* alpha-ThSi2-type lanthanum digermanide (I4_1/amd, No. 141): r2SCAN meta-GGA V/N 24.1 Å³/atom
* Al10Rh2Nd (Cmcm, No. 63): r2SCAN meta-GGA spectral bandwidth of optical hyperbolicity 0.00 eV, metric chroma (C*) 1, perceptual lightness L* 82, a* 0.00, b* (yellowness/blueness) 1, minimum principal-axis plasma energy ħω_p,min 2.48 eV
* indium gallium zinc oxide (R3m, No. 160): r²SCAN+rVV10 calculated electronic band gap 1.74 eV; vs measured: ZnInGaO4 (R-3m): band gap = 3.27 eV (powder, optical gap)
* Ag3ZnIn (P21/m): phonons alone in r²SCAN, at 300 K r2SCAN electron mean free path at 300 K 15.4 nm
* Ga2Co2Ge (P-3m1, No. 164): phonons alone in r²SCAN, at 300 K electron MFP at 300 K (r²SCAN, incl. SOC correction if any) 8.6 nm, phonon contribution to the electrical resistivity at 300 K at the r2SCAN level, with any spin-orbit coupling (SOC) correction included 12.83 μΩ-cm
* BeNi3Sc2 (P6_3/mmc, No. 194), (0001) slab, spin-paired calculation: r2SCAN meta-GGA WF 3.00 eV
* USr2BaN4 (Fmm2, No. 42), temperature: 300: HSE06 hybrid DFT lattice contribution to the thermal conductivity at 300 K, maximum over all directions (Boltzmann transport, HSE06) 5.72 W m-1 K-1, direction-averaged LTC in the isotopically pure limit at 300 K (phonon BTE at the HSE06 level) 4.05 W m-1 K-1, 4ph share of the total scattering rate of heat-carrying phonons at 300 K (HSE06 phonon BTE) 10.0 %, phonon mean-free-path at a normalised accumulated thermal conductivity of 0.5 at 300 K (Peierls–Boltzmann equation, HSE06) 26.2 nm, lattice thermal conductivity along the a axis at 300 K from the Boltzmann transport equation with HSE06 3.34 W m-1 K-1, HSE06 phonon thermal conductivity in the b direction at 300 K from Boltzmann transport theory 5.72 W m-1 K-1
* Ag3O (P-31m, No. 162): DFT (PBEsol) magnetic moment 0.00 μB per atom